YPbPO (#123) | DFT-PBE | density: 6.789 g/cm³ | mean distance to the nearest neighbour: 2.752 Å | lattice constant a: 3.892 Å | lattice constant c: 5.540 Å | mean distance from the O site to its 6 nearest neighbours: 2.758 Å
Ge2Sc2Se5 (P-3m1) | r2SCAN+rVV10 | density: 4.971 g/cm³ | mean distance to the nearest neighbour: 2.709 Å | lattice constant a: 3.911 Å | lattice constant c: 15.88 Å | mean distance from the Sc site to its 6 nearest neighbours: 2.742 Å
Mg2LaTaO6 (C2/m) | DFT-PBEsol | density: 5.776 g/cm³ | mean distance to the nearest neighbour: 2.008 Å | lattice constant a: 10.86 Å | lattice constant b: 5.336 Å | lattice constant c: 5.194 Å | β of the conventional cell: 117.5 °
MnP (#62) | DFT-PBEsol (remark: doubtful: the cells may be in different spin or electronic states, so their differences needn't come from the stated change) | density: 6.443 g/cm³ | mean distance to the nearest neighbour: 2.238 Å | lattice constant a: 5.248 Å | lattice constant b: 2.900 Å | lattice constant c: 5.820 Å | mean distance from the Mn site to its 6 nearest neighbours: 2.283 Å [experiment: density = 5.706 g/cm³ (X-ray), a = 5.916 Å (orthorhombic, distorted NiAs type (Pbnm setting), single crystal, Pbnm setting, on the paper's own axes)]
PdNiSi₂ (#99) | DFT (LDA) | density: 7.352 g/cm³ | mean distance to the nearest neighbour: 2.343 Å | lattice constant a: 3.207 Å | lattice constant c: 4.860 Å | mean distance from the Pd site to its 6 nearest neighbours: 2.454 Å
Ta4C3N (Pm-3m) | DFT-PBE | density: 14.44 g/cm³ | mean distance to the nearest neighbour: 2.232 Å | lattice constant a: 4.464 Å | mean distance from the Ta site to its 6 nearest neighbours: 2.232 Å
Sn₄SSe₃ (#25) | r2SCAN+rVV10 | density: 5.831 g/cm³ | mean distance to the nearest neighbour: 2.862 Å | lattice constant a: 4.183 Å | lattice constant b: 11.89 Å | lattice constant c: 4.257 Å | mean distance from the Sn site to its 6 nearest neighbours: 2.985 Å
Ni2PCl (P3m1) | DFT-PBEsol | density: 5.192 g/cm³ | mean distance to the nearest neighbour: 2.146 Å | lattice constant a: 3.103 Å | lattice constant c: 7.050 Å | mean distance from the Ni site to its 4 nearest neighbours: 2.231 Å
MnCoB₂ (#31) | DFT-PBEsol | density: 7.206 g/cm³ | mean distance to the nearest neighbour: 1.959 Å | lattice constant a: 3.010 Å | lattice constant b: 5.220 Å | lattice constant c: 3.974 Å | mean distance from the Mn site to its 7 nearest neighbours: 2.148 Å
RuNiCu₃ (#107) | DFT-PBE | density: 9.552 g/cm³ | mean distance to the nearest neighbour: 2.532 Å | lattice constant a: 2.551 Å | lattice constant c: 18.73 Å | mean distance from the Cu site to its first shell of neighbours: 2.682 Å
Eu₆ZnIn (#187) | DFT-PBEsol | density: 7.544 g/cm³ | mean distance to the nearest neighbour: 3.381 Å | lattice constant a: 7.053 Å | lattice constant c: 5.580 Å | mean distance from the Zn site to its 12 nearest neighbours: 3.464 Å
Pb₇GeO₈ (#8) | rev-vdW-DF2 | density: 9.229 g/cm³ | mean distance to the nearest neighbour: 2.189 Å | lattice constant a: 5.095 Å | lattice constant b: 4.932 Å | lattice constant c: 23.65 Å | β of the conventional cell: 90.52 °